* cubic Ag2MgCl4 (Fd-3m): r2SCAN+rVV10 magnetic moment 0.00 μB/atom
* triclinic Bi4UNb10TcO36 (P-1): r2SCAN (remark: the magnetic order is undecided) magnetic moment 0.06 μB/atom
* MnFeCo (P21/m), (104) surface: r2SCAN surface energy γ 2.19 J m-2
* tetragonal Cu4Si5O12 (I-4): the study of doping limits (r2SCAN, against HSE06's band edges) lowest Fermi level attainable by p-type doping, referenced to the VBM -0.85 eV, n-type doping limit below the conduction band minimum 1.83 eV
* orthorhombic NbGa2 (Cmmm), O_i: r2SCAN (remark: in a cell of 24 atoms) interstitial oxygen binding energy 1.01 eV, relaxation volume of one O interstitial 11.5 Å^3
* trigonal Tl32BiO3(PO4)(P2O7)7 (P3m1): r2SCAN V/N 17.0 A^3/atom
* hexagonal GeSe (P6_3mc): HSE06 calculated energy gap 1.78 eV [lab value: GeSe (Pnma): band gap = 1.08 eV (powder, optical reflectance)]
* monoclinic Y2Si3O3N4 (P2_1): an estimate of Ce³⁺'s light (r2SCAN+U ΔSCF and a learned potential's force constants, scaled to measurement) estimated Eem (Ce³⁺, 5d→4f) 2.79 eV
* cubic Lu4Rh7Ge6 (Im-3m): r2SCAN magnetic moment 0.00 μB/atom
* orthorhombic In4AsP3(010) slab (Pmn2_1): r2SCAN+rVV10 surface energy γ 0.70 J m-2
* hexagonal K2Sc8S9(0001) slab (P6_3/mmc): r2SCAN+rVV10 work function Φ 3.16 eV
* orthorhombic CaGaB3O7 (Cmme): HSE06 calculated direct gap Eg^dir 6.97 eV, mass per unit volume 4.03 g/cm^3, E_compound − E_competing phases 13 meV/atom